Q: What does LDA give for Mo2S3 (space group #11)?
A: The a-axis length is 6.002 angstrom, the lattice parameter b is 3.140 angstrom, the unit cell dimension c is 8.470 angstrom and the angle between the a and c axes is 102.47 degrees.

Q: What does HSE06+D3 give for B2 GaNi?
A: The a-axis length is 2.841 angstrom.
In the lab, GaNi (Pm-3m) shows a = 2.879 Å (β, CsCl type).

Q: What does rVV10 give for cubic perovskite TlMnCl3 (space group Pm-3m)?
A: The a-axis length is 4.995 angstrom.
In the lab, it shows a = 5.025 Å (G0, cubic perovskite, 297 K).

Q: What does LDA give for shandite Co3S2Sn2?
A: The a-axis length is 5.242 angstrom and the unit cell dimension c is 12.853 angstrom.
In the lab, it shows a = 5.372, c = 13.197 Å (powder neutron diffraction at room temperature).

Task: estimate the HSEsol result for chalcanthite (CuSO4·5H2O).
Answer: a-axis length 5.894 angstrom, lattice parameter b 5.976 angstrom, unit cell dimension c 10.791 angstrom, angle between the b and c axes 77.37 degrees, angle between the a and c axes 82.36 degrees and γ 72.88 degrees
Measurements on CuSO4·5H2O (P-1) find a = 5.968, b = 6.096, c = 10.637 Å (single crystal, 100 K, single-crystal X-ray diffraction, on the paper's own axes).

Q: What does HSEsol give for Tl2Hg3Se4 (space group C2/c)?
A: The a-axis length is 11.991 angstrom, the lattice parameter b is 6.898 angstrom, the unit cell dimension c is 13.327 angstrom and the angle between the a and c axes is 115.49 degrees.

Task: estimate the r2SCAN+rVV10 result for sylvanite AgAuTe4.
Answer: a-axis length 8.928 angstrom, lattice parameter b 4.510 angstrom, unit cell dimension c 10.204 angstrom and angle between the a and c axes 124.06 degrees
In experiments on it, b = 4.478 Å (X-ray structure refinement, on the paper's own axes).

Task: estimate the r2SCAN0 result for KH (space group Fm-3m).
Answer: a-axis length 5.648 angstrom
In experiments on KH (Fm-3m), a = 5.71 Å (rock salt).